| crystal | symmetry | case | experiment | method | remark | result |
|---|---|---|---|---|---|---|
| gaseous methanesulfonic acid (MeSO3H) | - | O atom (bonded to H and S), isolated, in vacuum | - | RPBE ΔSCF on r2SCAN+rVV10 geometries | - | core-level O 1s binding energy (from the vacuum level, calibrated to one measured line) 540.11 eV; core-level O 1s binding-energy shift (relative to O bonded to 2 H in gaseous H2O) 0.21 eV |
| alpha-Ti | P63/mmc | Au migration by the vacancy mechanism, path: the lowest for long-range travel within one plane, on Ti's site, paired with a vacancy of Ti | - | r2SCAN | a rival form or path lies close; the same calculation in PBEsol missed its lab check | lowest principal value of the saddle's elastic dipole less the ground state's orientation average (positive if it expands the crystal) -3.7 eV; middle principal value of the saddle's elastic dipole less the ground state's orientation average (positive if it expands the crystal) -2.9 eV; highest principal value of the saddle's elastic dipole less the ground state's orientation average (positive if it expands the crystal) 7.6 eV |
| amorphous InGaZnO$_{4}$ generated with a cooling rate of 270 K/ps | - | In atom (bonded to 5 O; 3.24 Å from the defect) at an O vacancy holding one H (charge +1; as H on metal; the missing O was bonded to 1 In and 2 Ga; nearest metals Ga at 1.8 Å, Ga at 2.0 Å, In at 2.5 Å, In at 3.2 Å and Zn at 3.2 Å) | - | LAK on r2SCAN geometries | such values missed their lab check, which had only other elements; a learned potential made the glass; includes a lasting rearrangement of the glass | quadrupole coupling C_Q of ¹¹⁵In 306 MHz |
| Al(CH$_{3}$CH(CH$_{3}$)O)I2(ads) on gamma-TiAl(110) (Al-terminated) | - | - | - | detailed balance with unit sticking on RPBE//rev-vdW-DF2 | the same calculation in rev-vdW-DF2 missed its lab check on binding energies; some starts fell apart, so it may be short-lived | log10 of the desorption rate constant in s⁻¹ (200 °C) 3.5; log10 of the desorption rate constant in s⁻¹ (300 °C) 6.1; log10 of the desorption rate constant in s⁻¹ (400 °C) 8.0 |
| HF-induced Si–Cl bond rupture in SiH$_{3}$-Cl in aqueous media | - | with 3 extra explicit water molecules and 1 M etchant, via an associative route | - | ωB97M-V/SMD//B3LYP-D4 | this method missed its lab check; rough, as its top isn't a saddle | Gibbs energy barrier at 25 °C (largest rise from the reactants or any minimum reached first) 36.1 kJ/mol; log10 of the Eyring rate per bond in s⁻¹ (25 °C, 1 mol/L of etchant) 6.5; log10 of the second-order Eyring rate constant per bond in L mol⁻¹ s⁻¹ (25 °C, dilute limit) 6.5 |
| chain-breaking step C6* → CCCC* + C2* on the Al/Co-terminated CoAl(110) slab | - | chain-C6: a chain of bare carbon atoms | - | rev-vdW-DF2 | this method missed its lab check; the barrier may be too low, as DFT didn't follow the whole path | activation barrier from the adsorbed reactant 1.34 eV |
| Si-terminated hexagonal MoSi$_{2}$(10$\bar{1}$1) with adsorbed MoO$_{2}$ | - | - | - | detailed balance with unit sticking on RPBE//rev-vdW-DF2 | the same calculation in rev-vdW-DF2 missed its lab check on binding energies | log10 of the desorption rate constant in s⁻¹ (200 °C) -28.6; log10 of the desorption rate constant in s⁻¹ (300 °C) -20.4; log10 of the desorption rate constant in s⁻¹ (400 °C) -14.6 |
| perovskite SrTiO3 with 1 Ti for Sr and 1 Sr vacancy in 8 formula units | - | lowest arrangement found, stress-free, space group P1, pseudocubic axes a ≤ b ≤ c | - | PBEsol on r2SCAN+rVV10 geometries | this method missed its lab check; functionals give different space groups | optical permittivity along a 5.89; optical permittivity along b 6.00; optical permittivity along c 5.32 |
| gaseous ZnCl(NC4H8) | - | name: chloro(pyrrolidino)zinc | - | ωB97X-D3(BJ) | - | Zn-Cl distance 2.093 Å; Zn-N distance 1.799 Å; Cl-Zn-N angle 177 degrees |
| amorphous indium gallium zinc oxide with an atomic ratio of In:Ga:Zn = 2:3:1 | - | Ga atom (bonded to 5 O; 3.50 Å from the defect) at an O vacancy (charge +2; the missing O was bonded to 2 Ga and 1 Zn; nearest metals Zn at 1.6 Å, Ga at 2.4 Å, Ga at 2.7 Å, Zn at 3.5 Å and Ga at 3.5 Å) | - | HSE06 on r2SCAN geometries | such values missed their lab check; a learned potential made the glass | quadrupole coupling C_Q of ⁷¹Ga -21.5 MHz |
| amorphous Al2O3 with 7.2 OH per nm² | - | reaction O-H* + MoCl5 → O-MoCl4* + HCl at a full inhibitor layer of benzotriazole (bound by benzotriazole + OH* → C6H4N3* + H2O; 3.6 per nm²), less one molecule per cell,, 1.11 nm² cell | - | HSE06-D3(BJ)//r2SCAN+rVV10 | not checked against measurements; from a constrained structure, not a true saddle; one patch of a glass that a learned potential made; the slab has a lower form; the true top may be higher | transition-state energy (relative to the separated reactants) -0.52 eV; activation barrier (from the adsorbed state) 1.02 eV; shift of the transition-state energy by the inhibitor (inhibited less uninhibited surface, each at its best site) 0.93 eV |
| Si-O bond breaking (silylated oxide or low-k film cluster: Si(CH$_{3}$)$_{3}$-OSi(OH)$_{3}$, etching species: OH⁻, solvent: water) | - | with 3 extra explicit water molecules and 1 M etchant, via an associative route | - | ωB97M-V/C-PCM//B3LYP-D4 | this method missed its lab check; the change with temperature is unreliable | log10 of the Eyring rate per bond in s⁻¹ (80 °C, 1 mol/L of etchant) 0.9 |
| P21/c Hf$_{0.5}$Zr$_{0.5}$O$_{2}$ co-doped with 3.12% La and 3.12% Al on the cation sublattice, charge-compensated by vacancies on 1.56% of O sites | - | 0 GPa, Hf$_{15}$Zr$_{15}$LaAlO$_{63}$ quasirandom supercell, single configuration | - | r2SCAN | not checked against measurements | mean optical permittivity 4.65 |
| the aqueous reaction Si(CH3)3(NHSi(OH)3) + HF → Si(CH3)3(NH2) + SiF(OH)3 | - | undissociated molecules at 1 mol/L in pure water, no explicit solvent | - | r2SCAN-D4/SMD//B3LYP-D4 | checked against only a few measurements; the continuum hydrates HF too weakly | Gibbs energy of reaction at 25 °C -74.5 kJ/mol |
| polar o-ZrO$_{2}$ with 12.5% of the cations replaced by Tm and 3.12% of the O sites left vacant as compensation | - | mechanically free, single Zr$_{28}$Tm$_{4}$O$_{62}$ SQS, monodomain, long axis as 1, polarization as 3, sign of P taken from the fluorite reference | - | LDA | not checked against measurements; the polar phase is strongly distorted | elastic constant C11 354 GPa; elastic constant C22 402 GPa; elastic constant C33 389 GPa; elastic constant C23 145 GPa; elastic constant C13 122 GPa; elastic constant C12 153 GPa |
| Hf2Si | I4/mcm | Hf-Si divacancy | - | PBEsol + transition-state theory with r2SCAN vibrations | the same calculation in r2SCAN missed its lab check on diffusion in compounds | log10 of the defect's own diffusion coefficient in cm²/s at 300 °C (along c) -9.6 |
| gallium(III) antimonide | F$\bar{4}$3m | Si substituting for Ga at the (111) coherent twin boundary, twinned by rotation, not reflection, net charge +1 | - | r2SCAN | - | Bader charge of Si (on the site nearest the fault plane) 0.16 e; distance from Si to its nearest atom (on the site nearest the fault plane) 2.626 Å; Bader charge of Si (far from the fault) 0.17 e; distance from Si to its nearest atom (far from the fault) 2.625 Å |
| gaseous Ta(tBu)F4⁺ | - | doublet, cation of: (tert-butyl)tetrafluorotantalum | - | ωB97X-D3(BJ) | - | zero-point energy 3.521 eV |
| Cu$_{2}$O(100) with a bridging OH density of 5.6 nm⁻², as a model of the native oxide on Cu | - | reaction C6H11O* + H2 → C6H12O + H* at a full inhibitor layer of 3-hexyne (bound by hexyne + H* → C6H11*; 2.8 per nm²), A = 1.43 nm² per cell | - | HSE06-D3(BJ)//r2SCAN+rVV10 | r2SCAN+rVV10 missed its lab check on layers' densities and losses; the gaseous product is hardly bound there | reaction energy (from the separated reactants to the adsorbed products) 0.76 eV |
| vanadium-for-platinum substitution in an isolated 1T-phase PtSe$_{2}$ monolayer | - | - | - | HSE06 | - | highest stable charge 0.00 e; lowest stable charge -1 e |
| amorphous Si$_{3}$N$_{4}$ surface with 4.3 NH$_{2}$ nm⁻² and 4.3 NH nm⁻² | - | reaction [C4H10N]H* + Hf(NMe2)4 → [C4H10N]Hf(NMe2)3* + HNMe2 (Hf(NMe2)4 = tetrakis(dimethylamido)hafnium) at a full inhibitor layer of butylamine (bound by BuNH2 → C4H11N*; 1.7 per nm²), 1.16 nm² surface unit cell, gas-phase pressure of 10 Pa | - | transition-state theory on HSE06-D3(BJ)//r2SCAN+rVV10 | not checked against measurements; an unconfirmed saddle; its edge-sharing tetrahedra may be unusually reactive; one patch of a glass that a learned potential made; other bonds change too; the slab has a lower form; with estimated vibrations | log10 of the net rate per site in s⁻¹, ignoring competing reactions (150 °C) -3.0; log10 of the net rate per site in s⁻¹, ignoring competing reactions (250 °C) -3.8; log10 of the net rate per site in s⁻¹, ignoring competing reactions (350 °C) -4.3 |
| rutile TiO$_{2}$ | - | epitaxial (001) film retaining 50% of the pseudomorphic strain on RuO$_{2}$, space group P42/mnm, indexed on the ideal rutile cell with a ≤ b, monodomain, fixed strain, T = 0 K | - | r2SCAN+rVV10 with PBEsol's Born charges and ε∞ | this method missed its lab check; undoped rutile TiO2 comes out much too soft | permittivity between fields of ±1 MV/cm (normal to the film) 251; polarization induced by 1 MV/cm (normal to the film) 22.14 μC/cm²; energy density stored at 1 MV/cm (normal to the film) 10.10 J/cm³ |
| the gas-phase dissociation Ru(C2H4)(CO)4 → Ru(CO)4 + C2H4 | - | - | - | ωB97M-V//ωB97X-D3(BJ) | not checked against measurements | bond dissociation energy at 0 K 1.24 eV |
| (2×1) Si(100) with H on every dimer atom, one each, after 6.8 nm⁻² of the H is displaced by F | - | removal of one surface atom as SiF4(g), surface area of 1.18 nm² per cell | - | r2SCAN+rVV10 | not checked against measurements; an upper bound | removal energy (at the easiest site found, with any ligands taken from the surface) 4.25 eV |
| CaBe2Ge2-type Ir$_{2}$LaSi$_{2}$ | - | - | a = 4.187, c = 9.938 Å (powder XRD) | r2SCAN | - | lattice constant a 4.202 Å; lattice constant c 9.973 Å |
| intermediate species in the vapor-phase ligand exchange of TiF$_{4}$ with AlH(CH$_{3}$)$_{2}$ producing TiHF$_{3}$ and Al(CH$_{3}$)$_{2}$F | - | singlet state, old and new bonds both present | - | ωB97M-V//ωB97X-D3(BJ) | not checked against measurements | enthalpy at 298 K relative to the separated reactants -95.7 kJ/mol |
| wurtzite-structure AlN with 16.7% of its cation sites occupied by Lu | - | (0001) layer, -1% biaxial strain, one quasi-random Al$_{40}$Lu$_{8}$N$_{48}$ structure, lowest polarization-inversion path found with no constraint on the path, 48 formula units | - | HSE06 on r2SCAN+rVV10 geometries | not checked against measurements | switching barrier 66.2 meV per formula unit |
| bare TiSi$_{2}$ (001) substrate (C54 phase) | - | O atom (bonded to H and C, and to Ti of the surface) of intact adsorbed CF3COOH, adsorbed at a surface density of 0.64 × 10¹⁴ per cm² | - | PBEsol ΔSCF on r2SCAN+rVV10 geometries | not checked against measurements; the thin slab distorts; the surface is metastable, as it has a lower form | core-level O 1s binding-energy shift (relative to O bonded to H and C in gaseous CF3COOH, after adding the adsorbate-free surface's work function) -3.28 eV |
| gas-phase dissociative ionization e⁻ + Ir(EtCp)(CO) → Ir(EtCp) + CO⁺ + 2 e⁻ | - | - | - | PBE0-D3(BJ)//ωB97X-D3(BJ) | not checked against measurements; a ground state's spin is unsure | thermochemical threshold energy at 0 K 17.11 eV |
| electron-induced cleavage of a free Ru(C$_{6}$H$_{6}$)$_{2}$ molecule into neutral Ru(C$_{6}$H$_{6}$), the C$_{6}$H$_{6}$⁺ fragment ion and 2 outgoing electrons | - | - | - | PBE0-D3(BJ)//ωB97X-D3(BJ) | not checked against measurements | thermochemical threshold energy at 0 K 10.96 eV |
| reaction Mo(PhMe)2* → Mo(cyclo[C(CH2)CHCHCHCHCH])(PhMe)* + H* on Mo(110) | - | - | - | RPBE//rev-vdW-DF2 | - | activation barrier from the adsorbed reactant 0.47 eV; energy of the transition state relative to the gas-phase reactant 0.51 eV |
| TiN | Fm-3m | in biaxial tension in (100), equal strains in the plane, free along its normal | - | r2SCAN | past the first instability in r2SCAN | strain normal to the plane (at 6% biaxial strain) -2.4 %; strain normal to the plane (at 8% biaxial strain) -3.1 %; strain normal to the plane (at 10% biaxial strain) -3.7 %; strain normal to the plane (at 12% biaxial strain) -4.3 %; strain normal to the plane (at 14% biaxial strain) -4.8 %; strain normal to the plane (at 16% biaxial strain) -5.3 % |